{"compound": "indium monoselenide", "space_group": "No. 160", "method": "HSE06+D3", "remark": "without LO-TO splitting", "highest optical phonon frequency at Γ [cm-1]": 237, "observed": "highest zone-centre phonon = 227 cm⁻¹ (gamma (layered), Raman)"}
{"compound": "Ca2DyO6Ta", "space_group": "No. 14", "method": "r2SCANh", "remark": "without LO-TO splitting", "highest optical phonon frequency at Γ [cm-1]": 804}
{"compound": "O7Sc2Ti2", "space_group": "No. 12", "method": "PBE0", "remark": "without LO-TO splitting", "highest optical phonon frequency at Γ [cm-1]": 899}
{"compound": "Tl3F5", "space_group": "Pnma", "method": "r2SCAN0", "remark": "without LO-TO splitting", "highest optical phonon frequency at Γ [cm-1]": 516}
{"compound": "ordered MgSe0.75S0.25", "space_group": "No. 160", "method": "r2SCAN+rVV10", "remark": "without LO-TO splitting", "highest optical phonon frequency at Γ [cm-1]": 375}
{"compound": "post-perovskite CaO3Pt", "method": "PBE0", "remark": "without LO-TO splitting", "highest optical phonon frequency at Γ [cm-1]": 717}
{"compound": "Cd5OS4", "space_group": "Cmc21", "method": "r2SCAN+rVV10", "remark": "without LO-TO splitting", "highest optical phonon frequency at Γ [cm-1]": 430}
{"compound": "AsBe2P3Si2", "space_group": "No. 5", "method": "r2SCANh", "remark": "without LO-TO splitting", "highest optical phonon frequency at Γ [cm-1]": 594}
{"compound": "digallium pentatelluride", "space_group": "No. 87", "method": "HSEsol", "remark": "without LO-TO splitting", "highest optical phonon frequency at Γ [cm-1]": 241}
{"compound": "strontium samarium oxide", "space_group": "No. 227", "method": "r2SCAN meta-GGA", "remark": "without LO-TO splitting", "highest optical phonon frequency at Γ [cm-1]": 537}
{"compound": "CaMnO2", "space_group": "No. 166", "method": "r2SCAN meta-GGA", "remark": "without LO-TO splitting", "highest optical phonon frequency at Γ [cm-1]": 490}
{"compound": "kesterite Cu2ZnSiS4", "space_group": "I-4", "method": "r2SCANh", "remark": "without LO-TO splitting", "highest optical phonon frequency at Γ [cm-1]": 499}
{"compound": "Ca3(BO3)2", "space_group": "R-3c", "method": "r2SCAN0", "remark": "without LO-TO splitting", "highest optical phonon frequency at Γ [cm-1]": 1319}
{"compound": "Cs2GaLi3O4", "space_group": "No. 72", "method": "r2SCAN meta-GGA", "remark": "without LO-TO splitting", "highest optical phonon frequency at Γ [cm-1]": 635}
{"compound": "O10Sr4Ti3", "space_group": "No. 139", "method": "HSE06 hybrid DFT", "remark": "without LO-TO splitting", "highest optical phonon frequency at Γ [cm-1]": 748}
{"compound": "Zn2SiO4", "space_group": "I-42d", "method": "r2SCAN meta-GGA", "remark": "without LO-TO splitting", "highest optical phonon frequency at Γ [cm-1]": 925}